{"compound": "potassium lanthanum zirconium oxide KLaZr2O6", "space_group": "I-42m, no. 121", "system": "at 3 GPa", "method": "LDA", "lattice constant a [angstrom]": 5.622, "cell parameter along the c axis [angstrom]": 8.299, "crystallographic density Dx [g/cm^3]": 5.779, "average nearest-neighbor distance [angstrom]": 2.162, "minimum first-shell distance around La [angstrom]": 2.393, "longest La bond length in the first coordination shell [angstrom]": 2.393}
{"compound": "barium hafnium titanium oxide Ba3HfTi2O9", "space_group": "Cmmm, no. 65", "system": "uniaxial strain ε = +1% along [100]", "method": "PBE", "lattice constant a [angstrom]": 5.832, "unit-cell edge length b [angstrom]": 17.29, "cell parameter along the c axis [angstrom]": 4.098, "crystallographic density Dx [g/cm^3]": 6.674, "average nearest-neighbor distance [angstrom]": 2.180, "minimum first-shell distance around Hf [angstrom]": 2.049}
{"compound": "SnGe2Si3N8", "space_group": "C2, no. 5", "system": "(001)-plane biaxial strain: +2%", "method": "PBEsol", "lattice constant a [angstrom]": 9.670, "unit-cell edge length b [angstrom]": 6.936, "cell parameter along the c axis [angstrom]": 6.678, "crystallographic density Dx [g/cm^3]": 4.831, "average nearest-neighbor distance [angstrom]": 1.785, "minimum first-shell distance around Sn [angstrom]": 1.998}
{"compound": "tetragonal WSi2", "space_group": "I4/mmm, no. 139", "method": "PBEsol", "lattice constant a [angstrom]": 3.202, "cell parameter along the c axis [angstrom]": 7.814, "crystallographic density Dx [g/cm^3]": 9.953, "average nearest-neighbor distance [angstrom]": 2.594, "expt.": "a = 3.211 Å, density 9870 kg/m³, or 9.87 g/cm³ (C11b)"}
{"compound": "TiTa3NbC5", "space_group": "Imm2", "system": "+1.5% uniaxial strain along [001]", "method": "PBE", "lattice constant a [angstrom]": 3.139, "unit-cell edge length b [angstrom]": 4.437, "cell parameter along the c axis [angstrom]": 15.99, "crystallographic density Dx [g/cm^3]": 11.09, "average nearest-neighbor distance [angstrom]": 2.216, "minimum first-shell distance around Ta [angstrom]": 2.218}
{"compound": "sodium yttrium chromium oxide NaYCr2O6", "space_group": "Pmn21, no. 31", "method": "PBE+U", "lattice constant a [angstrom]": 7.462, "unit-cell edge length b [angstrom]": 5.484, "cell parameter along the c axis [angstrom]": 5.246}
{"compound": "iron chloride FeCl2", "space_group": "C2/m, no. 12", "system": "(001)-plane biaxial strain: +1.5%", "method": "rev-vdW-DF2", "remark": "not the ground state", "lattice constant a [angstrom]": 6.306, "unit-cell edge length b [angstrom]": 3.496, "cell parameter along the c axis [angstrom]": 6.089, "crystallographic density Dx [g/cm^3]": 3.344, "average nearest-neighbor distance [angstrom]": 2.459, "minimum first-shell distance around Cl [angstrom]": 2.459, "expt.": "unstrained FeCl2 (lawrencite, R-3m): density 3.1 g/cm³"}
{"compound": "MoWCSi", "space_group": "Pmm2, no. 25", "system": "(100)-plane biaxial strain: -0.5%", "method": "PBE", "lattice constant a [angstrom]": 2.957, "unit-cell edge length b [angstrom]": 3.044, "cell parameter along the c axis [angstrom]": 5.743, "crystallographic density Dx [g/cm^3]": 10.27, "average nearest-neighbor distance [angstrom]": 2.290, "minimum first-shell distance around Mo [angstrom]": 2.213}
{"compound": "Pt3PdGe2Si2", "space_group": "Pm", "system": "+2% biaxial strain in the (001) plane", "method": "PBEsol", "lattice constant a [angstrom]": 5.813, "unit-cell edge length b [angstrom]": 3.667, "cell parameter along the c axis [angstrom]": 5.896, "crystallographic density Dx [g/cm^3]": 11.80, "average nearest-neighbor distance [angstrom]": 2.462, "minimum first-shell distance around Ge [angstrom]": 2.495}
{"compound": "PdSeS", "space_group": "Pca21, no. 29", "method": "rev-vdW-DF2", "lattice constant a [angstrom]": 5.681, "unit-cell edge length b [angstrom]": 7.392, "cell parameter along the c axis [angstrom]": 5.773, "crystallographic density Dx [g/cm^3]": 5.957, "average nearest-neighbor distance [angstrom]": 2.301, "minimum first-shell distance around S [angstrom]": 2.273}
{"compound": "orthorhombic PdGe", "method": "PBE", "lattice constant a [angstrom]": 5.876, "unit-cell edge length b [angstrom]": 3.558, "cell parameter along the c axis [angstrom]": 6.347, "crystallographic density Dx [g/cm^3]": 8.963, "average nearest-neighbor distance [angstrom]": 2.522, "minimum first-shell distance around Ge [angstrom]": 2.522, "expt.": "a = 5.8, b = 3.5 Å (powder, X-ray diffraction, on the paper's own axes)"}
{"compound": "SnMnFe3O7", "space_group": "P63", "method": "PBE+U", "lattice constant a [angstrom]": 8.107, "cell parameter along the c axis [angstrom]": 5.102}
{"compound": "NbTaCN", "space_group": "P3m1, no. 156", "system": "(0001)-plane biaxial strain: +1%", "method": "PBE", "lattice constant a [angstrom]": 3.065, "cell parameter along the c axis [angstrom]": 5.468, "crystallographic density Dx [g/cm^3]": 11.19, "average nearest-neighbor distance [angstrom]": 2.225, "minimum first-shell distance around C [angstrom]": 2.214, "longest C bond length in the first coordination shell [angstrom]": 2.220}
{"compound": "CuPt-ordered InGaSb2", "space_group": "R3m", "system": "-1.2% uniaxial strain along [0001]", "method": "PBE", "lattice constant a [angstrom]": 4.559, "cell parameter along the c axis [angstrom]": 22.04, "crystallographic density Dx [g/cm^3]": 5.376, "average nearest-neighbor distance [angstrom]": 2.732, "minimum first-shell distance around In [angstrom]": 2.820, "longest In bond length in the first coordination shell [angstrom]": 2.850}
{"compound": "gamma′-Fe4C", "space_group": "Pm-3m", "method": "PBE", "lattice constant a [angstrom]": 3.781, "crystallographic density Dx [g/cm^3]": 7.232, "average nearest-neighbor distance [angstrom]": 2.047, "minimum first-shell distance around C [angstrom]": 1.890, "longest C bond length in the first coordination shell [angstrom]": 1.890}
{"compound": "cobalt silver silicide CoAgSi2", "space_group": "Pmc21, no. 26", "method": "PBEsol", "lattice constant a [angstrom]": 3.351, "unit-cell edge length b [angstrom]": 6.092, "cell parameter along the c axis [angstrom]": 5.376, "crystallographic density Dx [g/cm^3]": 6.748, "average nearest-neighbor distance [angstrom]": 2.320, "minimum first-shell distance around Co [angstrom]": 2.250}